| compound | symmetry | case | theory | result | experiment |
|---|---|---|---|---|---|
| lithium aluminum disulfide | R-3m | on the lattice of LiRhS2 | r²SCAN | computed smallest direct gap 3.442 eV | - |
| CsLaS2O8 | P-3m1 | - | HSE | computed smallest direct gap 6.790 eV | - |
| Sc2Ge2S7 | C2/m | - | CAM-B3LYP | computed smallest direct gap 4.686 eV | - |
| Zn4As2IBr | I-4 | +0.8% biaxial strain in the (100) plane | HSE | computed smallest direct gap 2.163 eV | - |
| RbCsAg3AuP2 | Cm | - | GGA-PBEsol | computed smallest direct gap 0.804 eV | - |
| BGeLiO4 | I-4 | - | HSE | computed smallest direct gap 7.154 eV | - |
| ordered InAs0.75Sb0.25 | P-4m2 | - | r²SCAN0 | computed smallest direct gap 1.091 eV | - |
| ordered Ba0.25Sr0.75O | Pm-3m | +1% biaxial strain in the (001) plane | optB88-vdW | computed smallest direct gap 2.462 eV | - |
| C2N2Se2Sn | P-1 | - | HISS | computed smallest direct gap 3.184 eV | - |
| InAl3N3P | Pm | -0.75% biaxial strain in the (001) plane | rMGGAC | computed smallest direct gap 0.538 eV | - |
| B8 baria | - | - | evGW0@PBEsol | computed smallest direct gap 3.963 eV | BaO (NaCl type, Fm-3m): smallest direct gap 3.98 eV (single crystal, 2 K, direct gap at X point) |
| Br2IK | P6_3/mmc | - | HSE | computed smallest direct gap 2.978 eV; hole mass (harmonic mean over directions) 2.052 m_e | - |
| F6SnTi | Fm-3m | - | LDA | computed smallest direct gap 2.864 eV | - |
| LaThN2I | P21/m | at 2 GPa | HSE | computed smallest direct gap 3.193 eV | - |
| Lu2CN2O2 | P-3m1 | - | B3LYP | computed smallest direct gap 5.554 eV | - |
| Ge2HfO8Zr | I-4m2 | -3% biaxial strain in the (100) plane | ωB97X | computed smallest direct gap 11.93 eV | - |
| Na2O6SnTe | R3 | - | r²SCAN+D3(BJ)-ATM | computed smallest direct gap 3.514 eV | - |
| Al8As6PSb | R3m | - | LDA | computed smallest direct gap 0.703 eV | - |
| CuGaTe4Zn2 | I-42m | on the lattice of CuCd2GaTe4 | r²SCAN0 | computed smallest direct gap 2.022 eV | - |
| Al3CuGaInO8 | R3m | -0.5% biaxial strain in the (0001) plane | mBEEF | computed smallest direct gap 0.193 eV | - |
| AsB2N | I-42d | on the lattice of B2NP | LDA | computed smallest direct gap 2.248 eV | - |
| BCl2F | Cmcm | at 1.5 GPa | RS-DDH | computed smallest direct gap 9.086 eV | - |
| Ba3HfO9Zr2 | P-3m1 | +3.38% shear strain between [0001] and [11-20] | GW (G₀W₀@r²SCAN) | computed smallest direct gap 5.006 eV | - |
| r-BN | R3m | +1.5% uniaxial strain along [11-20] | rMGGAC | computed smallest direct gap 5.763 eV | BN (hexagonal (layered), P63/mmc): smallest direct gap 6.42 eV (film, 300 K, photocurrent excitation spectroscopy) |
| ordered AlAs0.2Sb0.8 | R3m | - | GGA-PBEsol | computed smallest direct gap 0.392 eV | - |
| ordered Sr0.5Ca0.5Te | R-3m | - | B3LYP | computed smallest direct gap 3.850 eV | - |
| BaBiFMg | P4/nmm | +2% biaxial strain in the (001) plane, other dimensions held | PBE0 | computed smallest direct gap 2.213 eV | unstrained BaBiFMg (LaOAgS-type (1111) tetragonal, P4/nmm): band gap 0.9 eV (powder, diffuse reflectance) |
| AlGaHgS3Se | P1 | -3% biaxial strain in the (010) plane | HSE | computed smallest direct gap 2.502 eV | - |
| cadmium(II) telluride | - | - | sX-LDA | computed smallest direct gap 1.180 eV | band gap 1.5 eV (bulk) |
| Mg3Zn2O5 | R-3m | - | HSE | computed smallest direct gap 4.731 eV | - |
| Cd4Zn3S5Te2 | R3m | at 1.5 GPa | HISS | computed smallest direct gap 0.816 eV | - |
| O2RbY | P6_3/mmc | on the lattice of CsYO2 | LDA | computed smallest direct gap 2.974 eV | - |